{"formula": "NiSeS", "sg": "Pca21", "xc": "r2SCAN+rVV10", "volume per atom [A^3/atom]": 17.3}
{"formula": "Rb2MgFeF6", "sg": "I4/mmm", "xc": "r2SCAN", "volume per atom [A^3/atom]": 13.9}
{"formula": "CoPb2NaO6", "sg": "P63/mcm", "xc": "r2SCAN", "volume per atom [A^3/atom]": 15.1}
{"formula": "HfNbP", "sg": "Pnma", "xc": "r2SCAN", "volume per atom [A^3/atom]": 16.7}
{"formula": "Mo3Li4O8", "sg": "R3m", "xc": "r2SCAN", "volume per atom [A^3/atom]": 9.3}
{"formula": "AlFeO3", "sg": "R-3", "xc": "r2SCAN+U", "volume per atom [A^3/atom]": 9.4, "experiment": "AlFeO3 (Pna21): volume = 9.85 Å³/atom (298 K, diffraction)"}
{"formula": "V5K4O14", "sg": "C2", "xc": "r2SCAN+rVV10", "volume per atom [A^3/atom]": 15.6}
{"formula": "InCl", "sg": "Cmcm", "xc": "r2SCAN+rVV10", "volume per atom [A^3/atom]": 28.1, "experiment": "InCl (P213): volume = 29.56 Å³/atom (diffraction)"}
{"formula": "LiAl(SO4)2", "sg": "Cm", "xc": "PBE0", "volume per atom [A^3/atom]": 12.4}
{"formula": "PbO2 (lead dioxide)", "sg": "I41/amd", "xc": "r2SCAN", "volume per atom [A^3/atom]": 16.0, "experiment": "PbO2 (P42/mnm): volume = 13.88 Å³/atom (diffraction)"}
{"formula": "SrSi2", "sg": "P4332", "xc": "r2SCAN", "volume per atom [A^3/atom]": 23.3, "experiment": "volume = 23.26 Å³/atom (diffraction)"}
{"formula": "CrRbF3", "sg": "P3121", "xc": "r2SCAN+U+rVV10", "volume per atom [A^3/atom]": 14.9}